DFT results

MS1 run on Ca2PF (Pmmn, orthorhombic), (001) in-plane biaxial strain of +3% finished: calculated band gap E_g = 1.85 eV
HSE06 run on Mg2HgZnS4 (magnesium mercury zinc sulfide) (P3m1, trigonal), under 1 GPa pressure finished: calculated band gap E_g = 2.18 eV
HSE06 run on Bi2GeO5 (Cmc2_1, orthorhombic), (001) in-plane biaxial strain of +3% finished: calculated band gap E_g = 3.84 eV; vs experiment: Bi2GeO5 (orthorhombic, Cmc21): optical gap = 3.35 eV (powder, nanostructure, from absorption edge near 370 nm, nanosheet microflowers, UV-vis diffuse reflectance)
rSCAN run on K2Ag2ZrS4 (potassium silver zirconium sulfide) (C222, orthorhombic) finished: calculated band gap E_g = 2.21 eV
DD-r2SCANH run on beta-InSe (P6_3/mmc, hexagonal), +2% [1-100] uniaxial strain, lateral dimensions fixed finished: calculated band gap E_g = 1.46 eV; vs experiment: InSe (P63/mmc): band gap = 1.34 eV (as the energy of the lowest free exciton, at 17 K, by optical absorption, on a single crystal)
rVV10 run on MgHg2Zn5Se8 (magnesium mercury zinc selenide) (P3m1, trigonal), using the MgHg2Zn5S8 cell parameters finished: calculated band gap E_g = 0.29 eV
HSE06 run on Sr2Ir2AlSi (strontium iridium aluminum silicide) (P4mm, tetragonal) finished: calculated band gap E_g = 0.00 eV
HSE12s run on ZrNi6Si4 (zirconium nickel silicide) (P-6m2, hexagonal) finished: calculated band gap E_g = 0.00 eV
HSEsol+SOC run on TiSe3 (titanium selenide) (Cmcm, orthorhombic), using the TiS3 cell parameters finished: calculated band gap E_g = 0.00 eV
r2SCAN+rVV10 run on Ni-Cu compound NiCu4 (I4/m, tetragonal), (001) in-plane biaxial strain of -2.4% finished: calculated band gap E_g = 0.00 eV; vs experiment: unstrained Cu0.8Ni0.2 (alloy): band gap = 0 eV (metallic, no gap)
HISS run on CrO2 (chromium oxide) (Pa-3, cubic) (remark: doubtful) finished: calculated band gap E_g = 1.62 eV
HSE06 run on Ga5N2As3 (R3m, rhombohedral), under 3 GPa pressure finished: calculated band gap E_g = 0.00 eV
MS-B86bl run on Zr-Co compound Zr3Co (Cmcm, orthorhombic), under +2.25% shear between [010] and [001] finished: calculated band gap E_g = 0.00 eV
optB86b-vdW run on AgAuI2 (P63/mmc), on the lattice of KAuI2 finished: calculated band gap E_g = 1.03 eV
HSE06 run on BiSbSeTe2 (R-3m, rhombohedral) finished: calculated band gap E_g = 0.50 eV
r2SCAN run on α-rhombohedral B, uniaxial strain ∥ [11-20]: +0.75% finished: calculated band gap E_g = 1.62 eV; vs experiment: unstrained B (β-B, R-3m): band gap = 1.5 eV
HSE06 run on ordered Ge0.25Si0.75O2 (C2/m, monoclinic), using the SnSi3O8 cell parameters finished: calculated band gap E_g = 4.85 eV
HSE06 run on Sr-Mg-Zn compound SrMgZn3 (I-4m2, tetragonal) finished: calculated band gap E_g = 0.00 eV
HSE06 run on ordered W0.5Mo0.5Se2 (R3m, rhombohedral) finished: calculated band gap E_g = 1.44 eV; vs experiment: W0.5Mo0.5Se2 (monolayer, P63/mmc): optical gap = 1.65 eV (monolayer, 12 K, photoluminescence)
HSEsol run on AlNi3Pt4 (I4/mmm) finished: calculated band gap E_g = 0.00 eV
HSE06 run on Mg3CdTeS3 (R3m, rhombohedral) finished: calculated band gap E_g = 2.50 eV
SOGGA11-X run on Sr2HfPtO6 (C2/m), +3% biaxial strain in the (001) plane, other dimensions held finished: calculated band gap E_g = 5.57 eV
DD-RSH-CAM run on SnHfSiGeO7 (P1, triclinic) finished: calculated band gap E_g = 5.18 eV
HSE06 run on Cs5RbAu4I2 (C2/m) finished: calculated band gap E_g = 3.27 eV
HSE06 run on Ag2CuAsS4 (I-4, tetragonal) finished: calculated band gap E_g = 1.37 eV
HSE06+D3(BJ) run on Ga2Se2S (Cm, monoclinic), (100) in-plane biaxial strain of -1.5% finished: calculated band gap E_g = 1.95 eV
HSE06 run on CaTl2I4 (C2/m) (remark: doubtful: the cell's symmetry or starting geometry may have kept it from a lower structure) finished: calculated band gap E_g = 3.15 eV
LDA run on MoCuAl (Fmmm), on the lattice of RuCuAl finished: calculated band gap E_g = 0.00 eV
SG4 run on Al4BAs3Sb2 (R3m) finished: calculated band gap E_g = 0.00 eV
HISS run on Sr-Mg-Ag compound SrMgAg (P4/nmm, tetragonal) finished: calculated band gap E_g = 0.00 eV
TM run on Sr2CaNi3Si6 (strontium calcium nickel silicide) (C2/m, monoclinic) finished: calculated band gap E_g = 0.00 eV
WC run on Nb-Cr compound Nb2Cr (I4/mcm, tetragonal) finished: calculated band gap E_g = 0.00 eV